Computed values

| Formula | Functional | Remark | Magnetic moment per atom [μ_B/atom] | measured |
|---|---|---|---|---|
| hexagonal FeGe | r²SCAN+D4 | in its own antiferromagnetic order | 0.00 | FeGe (cubic B20, P213): saturation moment per atom = 0.5 μB |